Computed values

InSnF$_3$ in No. 11 by r²SCAN+rVV10 shifted to the HSE06 gap => n(0) 2.16, electronic contribution to the dielectric constant 4.66, index of refraction at 589 nm 2.39, Δn(λ → ∞) 0.381, double refraction for 589 nm light 0.709, E$_{onset}$ (direct absorption, α = 1/μm) 2.54 eV
PtRuO$_4$ in No. 14 by r²SCAN shifted to the HSE06 gap => n(0) 3.29, electronic contribution to the dielectric constant 10.8, index of refraction at 589 nm 4.64, Δn(λ → ∞) 0.206, double refraction for 589 nm light 0.599, E$_{onset}$ (direct absorption, α = 1/μm) 1.90 eV
RbWF$_6$ in No. 2 by r²SCAN+U shifted to the HSE06 gap => n(0) 1.56, electronic contribution to the dielectric constant 2.44, index of refraction at 589 nm 1.59, Δn(λ → ∞) 0.023, double refraction for 589 nm light 0.021, E$_{onset}$ (direct absorption, α = 1/μm) 6.01 eV
RbGdZnS$_3$ in No. 63 by r²SCAN+rVV10 shifted to the HSE06 gap => n(0) 2.18, electronic contribution to the dielectric constant 4.75, index of refraction at 589 nm 2.27, Δn(λ → ∞) 0.111, double refraction for 589 nm light 0.133, V-number 17
trigonal CrCaTlCl6 in P-31c by r²SCAN+U+rVV10 shifted to the HSE06 gap => n(0) 1.85, electronic contribution to the dielectric constant 3.41, index of refraction at 589 nm 1.91, Δn(λ → ∞) 0.006, double refraction for 589 nm light 0.011, V-number 17
K$_3$ScSb$_2$O$_6$ in No. 164 by r²SCAN shifted to the HSE06 gap => n(0) 1.90, electronic contribution to the dielectric constant 3.63, index of refraction at 589 nm 1.97, Δn(λ → ∞) 0.087, double refraction for 589 nm light 0.109, V-number 20
Cs$_2$SnF$_4$ in No. 63 by r²SCAN shifted to the HSE06 gap => n(0) 1.66, electronic contribution to the dielectric constant 2.74, index of refraction at 589 nm 1.78, Δn(λ → ∞) 0.255, double refraction for 589 nm light 0.527, E$_{onset}$ (direct absorption, α = 1/μm) 2.74 eV
RuTeSe in P213 by r²SCAN shifted to the HSE06 gap => n(0) 3.84, electronic contribution to the dielectric constant 14.8, index of refraction at 589 nm 4.75, E$_{onset}$ (direct absorption, α = 1/μm) 1.78 eV, calculated blueshift of the absorption onset from the bandgap 0.58 eV, E$_{onset}$ (direct absorption, α = 10/μm) 2.31 eV
Sn$_3$(PO$_4$)F$_3$ in No. 146 by r²SCAN shifted to the HSE06 gap => n(0) 1.84, electronic contribution to the dielectric constant 3.38, index of refraction at 589 nm 1.89, Δn(λ → ∞) 0.005, double refraction for 589 nm light 0.012, V-number 23; vs experiment: size of the birefringence = 0.027 (at 546 nm, polarizing microscope with Berek compensator)
Ba2CdS3 in Pnma by r²SCAN+rVV10 shifted to the HSE06 gap => n(0) 2.24, electronic contribution to the dielectric constant 5.03, index of refraction at 589 nm 2.35, Δn(λ → ∞) 0.031, double refraction for 589 nm light 0.038, V-number 16
KAuF$_4$ in No. 140 by r²SCAN shifted to the HSE06 gap => n(0) 1.57, electronic contribution to the dielectric constant 2.46, index of refraction at 589 nm 1.58, Δn(λ → ∞) 0.085, double refraction for 589 nm light 0.092, V-number 47
CuAsO$_4$ in No. 15 by r²SCAN shifted to the HSE06 gap => n(0) 2.11, electronic contribution to the dielectric constant 4.43, index of refraction at 589 nm 2.28, Δn(λ → ∞) 0.271, double refraction for 589 nm light 0.305, E$_{onset}$ (direct absorption, α = 1/μm) 2.93 eV